PBEsol on HSE06 bands with spin–orbit coupling gives YSc2InN4 (Pmm2) (-1% biaxial strain in the (010) plane) an electron mobility at 300 K (mean over directions) of 359.7 cm²/(V s), an electron mobility at 300 K (in the strained plane, on average) of 476.9 cm²/(V s), an electron mobility at 300 K (normal to the strained plane) of 125.4 cm²/(V s), a hole mobility at 300 K (mean over directions) of 136.8 cm²/(V s), a hole mobility at 300 K (in the strained plane, on average) of 171.4 cm²/(V s) and a hole mobility at 300 K (normal to the strained plane) of 67.59 cm²/(V s).
PBEsol on HSE06 bands with spin–orbit coupling predicts that RbNaAsH (P3m1) has an electron mobility at 300 K (mean over directions) of 104.4 cm²/(V s), an electron mobility at 300 K (in the basal plane) of 127.5 cm²/(V s) and an electron mobility at 300 K (along c) of 58.17 cm²/(V s).
PBEsol on HSE06 bands with spin–orbit coupling gives hexagonal boron nitride (+1.2% uniaxial strain along [1-100]) an electron mobility at 300 K (mean over directions) of 50.41 cm²/(V s), an electron mobility at 300 K (along the stress) of 112.8 cm²/(V s), an electron mobility at 300 K (across the stress, on average) of 19.21 cm²/(V s), a hole mobility at 300 K (mean over directions) of 90.61 cm²/(V s), a hole mobility at 300 K (along the stress) of 105.3 cm²/(V s) and a hole mobility at 300 K (across the stress, on average) of 83.26 cm²/(V s). Experiment gives unstrained BN (hexagonal (h-BN), P63/mmc) a hole mobility of 20 cm²/(V s). Experiment gives unstrained BN (hexagonal, P63/mmc) an electron mobility of 50 cm²/(V s).
PBEsol on HSE06 bands with spin–orbit coupling predicts that ordered In0.25Ga0.75N (P-4m2) has an electron mobility at 300 K (mean over directions) of 1847 cm²/(V s), an electron mobility at 300 K (in the basal plane) of 1815 cm²/(V s), an electron mobility at 300 K (along c) of 1912 cm²/(V s), an electron mobility at 300 K (along the stress) of 1815 cm²/(V s), an electron mobility at 300 K (across the stress, on average) of 1864 cm²/(V s) and a hole mobility at 300 K (mean over directions) of 71.57 cm²/(V s).
PBEsol on HSE06 bands with spin–orbit coupling gives tin monosulfide (P3m1) an electron mobility at 300 K (mean over directions) of 102.2 cm²/(V s), an electron mobility at 300 K (in the basal plane) of 113.9 cm²/(V s), an electron mobility at 300 K (along c) of 78.85 cm²/(V s), a hole mobility at 300 K (mean over directions) of 58.81 cm²/(V s), a hole mobility at 300 K (in the basal plane) of 29.29 cm²/(V s) and a hole mobility at 300 K (along c) of 117.8 cm²/(V s). When SnS (Pnma) is measured, the electron mobility is 92 cm²/(V s) (single crystal, 1.7e+18 carriers per cm³, 298 K, n-type, S-deficient SnS1-x (Sn:S about 1:0.96)), the hole mobility is 90 cm²/(V s) (single crystal, 1e+18 carriers per cm³, 300 K, p-type) and the hole mobility is 15 cm²/(V s) (single crystal, 5e+18 carriers per cm³, along c, 300 K). When SnS (orthorhombic, Pnma) is measured, the electron mobility is 13 cm²/(V s). When SnS (phase not stated) is measured, the hole mobility is 90 cm²/(V s) (in the basal plane, 298 K, approximate).
PBEsol on HSE06 bands with spin–orbit coupling predicts that TaRuAs (F-43m) (+3% biaxial strain in the (111) plane) has an electron mobility at 300 K (mean over directions) of 507.4 cm²/(V s), an electron mobility at 300 K (in the strained plane, on average) of 582.2 cm²/(V s), an electron mobility at 300 K (normal to the strained plane) of 358.0 cm²/(V s), a hole mobility at 300 K (mean over directions) of 128.5 cm²/(V s), a hole mobility at 300 K (in the strained plane, on average) of 124.6 cm²/(V s) and a hole mobility at 300 K (normal to the strained plane) of 136.3 cm²/(V s).
PBEsol on HSE06 bands with spin–orbit coupling gives magnesium tin selenide (MgSnSe2) (P-3m1) an electron mobility at 300 K (mean over directions) of 79.44 cm²/(V s), an electron mobility at 300 K (in the basal plane) of 53.73 cm²/(V s), an electron mobility at 300 K (along c) of 130.8 cm²/(V s), a hole mobility at 300 K (mean over directions) of 114.8 cm²/(V s), a hole mobility at 300 K (in the basal plane) of 69.14 cm²/(V s) and a hole mobility at 300 K (along c) of 206.2 cm²/(V s).
PBEsol on HSE06 bands with spin–orbit coupling predicts that TiAuGa intermetallic (F-43m) has an electron mobility at 300 K (mean over directions) of 212.3 cm²/(V s), an electron mobility at 300 K (in the strained plane, on average) of 212.3 cm²/(V s), an electron mobility at 300 K (normal to the strained plane) of 212.3 cm²/(V s), a hole mobility at 300 K (mean over directions) of 34.32 cm²/(V s), a hole mobility at 300 K (in the strained plane, on average) of 34.32 cm²/(V s) and a hole mobility at 300 K (normal to the strained plane) of 34.32 cm²/(V s).
PBEsol on HSE06 bands with spin–orbit coupling predicts that Sr3BaS4 (Cmmm) has an electron mobility at 300 K (mean over directions) of 44.39 cm²/(V s).
PBEsol on HSE06 bands with spin–orbit coupling gives B2NP (P3m1) (+1.5% biaxial strain in the (11-20) plane) (remark: doubtful) an electron mobility at 300 K (mean over directions) of 321.3 cm²/(V s), an electron mobility at 300 K (in the strained plane, on average) of 349.5 cm²/(V s), an electron mobility at 300 K (normal to the strained plane) of 264.7 cm²/(V s), a hole mobility at 300 K (mean over directions) of 446.3 cm²/(V s) and a hole mobility at 300 K (normal to the strained plane) of 777.7 cm²/(V s).
PBEsol on HSE06 bands with spin–orbit coupling gives 3C-silicon carbide (F-43m) (+0.75% shear strain between [110] and [001]) an electron mobility at 300 K (mean over directions) of 2157 cm²/(V s) and a hole mobility at 300 K (mean over directions) of 224.3 cm²/(V s). In the lab, SiC (3C, F-43m) shows a hole mobility of 0.005 m²/(V s) (300 K, undoped). In the lab, unstrained SiC (F-43m) shows an electron mobility of 800 cm²/(V s) (295 K, Hall mobility).
PBEsol on HSE06 bands with spin–orbit coupling gives Sr2SSe (P4/mmm) (-1.5% biaxial strain in the (110) plane) an electron mobility at 300 K (mean over directions) of 52.62 cm²/(V s), an electron mobility at 300 K (in the strained plane, on average) of 51.59 cm²/(V s) and an electron mobility at 300 K (normal to the strained plane) of 54.68 cm²/(V s).
PBEsol on HSE06 bands with spin–orbit coupling predicts that KLiTe (P4/nmm) (remark: doubtful) has an electron mobility at 300 K (mean over directions) of 104.1 cm²/(V s), an electron mobility at 300 K (in the basal plane) of 104.8 cm²/(V s) and an electron mobility at 300 K (along c) of 102.7 cm²/(V s).
PBEsol on HSE06 bands with spin–orbit coupling predicts that ordered Hf0.5Zr0.5S2 (C2/m) (-3% uniaxial strain along [010]) (remark: doubtful) has an electron mobility at 300 K (mean over directions) of 60.45 cm²/(V s), an electron mobility at 300 K (along the stress) of 104.1 cm²/(V s), an electron mobility at 300 K (across the stress, on average) of 38.63 cm²/(V s), a hole mobility at 300 K (mean over directions) of 61.80 cm²/(V s), a hole mobility at 300 K (along the stress) of 115.1 cm²/(V s) and a hole mobility at 300 K (across the stress, on average) of 35.14 cm²/(V s).
PBEsol on HSE06 bands with spin–orbit coupling gives CdAlAsSe (R3m) (-2% biaxial strain in the (0001) plane) an electron mobility at 300 K (mean over directions) of 1164 cm²/(V s), an electron mobility at 300 K (in the strained plane, on average) of 1054 cm²/(V s), an electron mobility at 300 K (normal to the strained plane) of 1384 cm²/(V s), a hole mobility at 300 K (mean over directions) of 168.0 cm²/(V s), a hole mobility at 300 K (in the strained plane, on average) of 215.9 cm²/(V s) and a hole mobility at 300 K (normal to the strained plane) of 72.20 cm²/(V s).
PBEsol on HSE06 bands with spin–orbit coupling gives gallium nitride (+1% biaxial strain in the (10-10) plane) an electron mobility at 300 K (mean over directions) of 1857 cm²/(V s), an electron mobility at 300 K (in the strained plane, on average) of 1869 cm²/(V s), an electron mobility at 300 K (normal to the strained plane) of 1832 cm²/(V s), a hole mobility at 300 K (mean over directions) of 105.9 cm²/(V s), a hole mobility at 300 K (in the strained plane, on average) of 55.35 cm²/(V s) and a hole mobility at 300 K (normal to the strained plane) of 207.0 cm²/(V s). Experiment gives unstrained GaN (P63mc) a hole mobility of 0.001 m²/(V s) (298 K, low field). Experiment gives unstrained GaN (wurtzite, P63mc) an electron mobility of 1200 cm²/(V s) (bulk).
PBEsol on HSE06 bands with spin–orbit coupling predicts that rubidium aluminum silicide (RbAlSi) (P63/mmc) has an electron mobility at 300 K (mean over directions) of 317.5 cm²/(V s), an electron mobility at 300 K (in the basal plane) of 402.3 cm²/(V s), an electron mobility at 300 K (along c) of 147.9 cm²/(V s), a hole mobility at 300 K (mean over directions) of 43.39 cm²/(V s), a hole mobility at 300 K (in the basal plane) of 64.35 cm²/(V s) and a hole mobility at 300 K (along c) of 1.480 cm²/(V s).
PBEsol on HSE06 bands with spin–orbit coupling gives MgZn2S2Te (P3m1) an electron mobility at 300 K (mean over directions) of 349.8 cm²/(V s), an electron mobility at 300 K (in the basal plane) of 355.4 cm²/(V s), an electron mobility at 300 K (along c) of 338.7 cm²/(V s), a hole mobility at 300 K (mean over directions) of 87.55 cm²/(V s), a hole mobility at 300 K (in the basal plane) of 131.1 cm²/(V s) and a hole mobility at 300 K (along c) of 0.519 cm²/(V s).
PBEsol on HSE06 bands with spin–orbit coupling predicts that germanium carbide (R-3m) (-1.5% biaxial strain in the (10-10) plane) (remark: doubtful) has an electron mobility at 300 K (mean over directions) of 478.3 cm²/(V s), an electron mobility at 300 K (in the strained plane, on average) of 513.6 cm²/(V s), a hole mobility at 300 K (mean over directions) of 822.5 cm²/(V s), a hole mobility at 300 K (in the strained plane, on average) of 966.2 cm²/(V s) and a hole mobility at 300 K (normal to the strained plane) of 535.1 cm²/(V s).
PBEsol on HSE06 bands with spin–orbit coupling predicts that B3 beryllium telluride (+1.5% uniaxial strain along [001]) has an electron mobility at 300 K (mean over directions) of 383.3 cm²/(V s), an electron mobility at 300 K (along the stress) of 526.0 cm²/(V s), an electron mobility at 300 K (across the stress, on average) of 311.9 cm²/(V s), a hole mobility at 300 K (mean over directions) of 596.3 cm²/(V s), a hole mobility at 300 K (along the stress) of 543.9 cm²/(V s) and a hole mobility at 300 K (across the stress, on average) of 622.5 cm²/(V s). Measurements on unstrained BeTe (zincblende, F-43m) find a hole mobility of 20 cm²/(V s) (298 K).
PBEsol on HSE06 bands with spin–orbit coupling gives zinc tungsten nitride (ZnWN2) (P63/mmc) an electron mobility at 300 K (mean over directions) of 96.73 cm²/(V s), an electron mobility at 300 K (in the basal plane) of 85.18 cm²/(V s), an electron mobility at 300 K (along c) of 119.8 cm²/(V s), an electron mobility at 300 K (in the strained plane, on average) of 102.5 cm²/(V s), an electron mobility at 300 K (normal to the strained plane) of 85.18 cm²/(V s) and a hole mobility at 300 K (mean over directions) of 76.94 cm²/(V s).
PBEsol on HSE06 bands with spin–orbit coupling predicts that Sc2InAlN4 (R-3m) (+1% uniaxial strain along [0001]) has an electron mobility at 300 K (mean over directions) of 229.6 cm²/(V s), an electron mobility at 300 K (along the stress) of 224.4 cm²/(V s), an electron mobility at 300 K (across the stress, on average) of 232.1 cm²/(V s), a hole mobility at 300 K (mean over directions) of 125.8 cm²/(V s), a hole mobility at 300 K (along the stress) of 240.4 cm²/(V s) and a hole mobility at 300 K (across the stress, on average) of 68.50 cm²/(V s).
PBEsol on HSE06 bands with spin–orbit coupling predicts that NbRhSn half-Heusler (+1.5% uniaxial strain along [111]) has an electron mobility at 300 K (mean over directions) of 687.7 cm²/(V s), an electron mobility at 300 K (along the stress) of 717.7 cm²/(V s) and an electron mobility at 300 K (across the stress, on average) of 672.8 cm²/(V s).
PBEsol on HSE06 bands with spin–orbit coupling gives Zn3SSe2 (I-4m2) (+2.4% biaxial strain in the (001) plane) an electron mobility at 300 K (mean over directions) of 569.6 cm²/(V s), an electron mobility at 300 K (in the strained plane, on average) of 572.8 cm²/(V s), an electron mobility at 300 K (normal to the strained plane) of 563.4 cm²/(V s), a hole mobility at 300 K (mean over directions) of 66.25 cm²/(V s), a hole mobility at 300 K (in the strained plane, on average) of 58.48 cm²/(V s) and a hole mobility at 300 K (normal to the strained plane) of 81.79 cm²/(V s).